We ran GGA-PBE on Ge2HfSi6Ti3 (P2) (+1.5% biaxial strain in the (001) plane) and found that its volume is 15.6 Å³ per atom. When AgCs3O (P63/mmc) (-3% biaxial strain in the (10-10) plane) is calculated with MACE-MPA-0+D3(BJ) (machine-learned potential), the volume is 36.0 Å³ per atom. When O6SnSr2Ti (P4/mmm) (P4/mmm order with 67% unlike pairs) is calculated with MACE-MPA-0 (machine-learned potential), the volume is 13.0 Å³ per atom. When CaMgSi (Pnma) (-0.75% biaxial strain in the (001) plane) is calculated with GGA-PBEsol, the volume is 22.1 Å³ per atom. Experiment gives unstrained CaMgSi (Pnma) a volume of 22.93 Å³/atom (296 K, diffraction). We ran GGA-PBEsol on AlGaNP (P3m1) and found that its volume is 15.4 Å³ per atom. We ran PET-OMat-S+D3(BJ) (machine-learned potential) on ordered WS1.5Se0.5 (P3m1) (at 3 GPa) and found that its volume is 17.3 Å³ per atom. We ran DFT-LDA on As2PdS6 (C2/m) and found that its volume is 18.8 Å³ per atom. When Ba2O6SnTi (P4/mmm) (-1% biaxial strain in the (001) plane) is calculated with GGA-PBE, the volume is 13.7 Å³ per atom. We ran PBE+D3(BJ) on 1T-niobium disulfide (P-3m1) and found that its volume is 18.3 Å³ per atom. When InNaO (P4/mmm) (+1% biaxial strain in the (001) plane) is calculated with GGA-PBEsol, the volume is 16.9 Å³ per atom. When YHg (Pm-3m) (+1% biaxial strain in the (001) plane) is calculated with PET-OMat-S (machine-learned potential), the volume is 26.1 Å³ per atom. Experiment gives unstrained YHg (Pm-3m) a volume of 24.96 Å³/atom (diffraction). We ran SevenNet-l3i5 (machine-learned potential) on ZnSe2O5 (C2/c) and found that its volume is 14.2 Å³ per atom. When Mo2S5Se3W2 (P3m1) is calculated with PBE+D3(BJ), the volume is 18.2 Å³ per atom. We ran DFT-LDA on BaO2Pd (P4/mmm) and found that its volume is 15.2 Å³ per atom. When B2NP (P3m1) (at 1.5 GPa) is calculated with r²SCAN+D3(BJ), the volume is 9.7 Å³ per atom. We ran GGA-PBEsol on Hf2ZrSiO8 (I-4m2) and found that its volume is 12.0 Å³ per atom.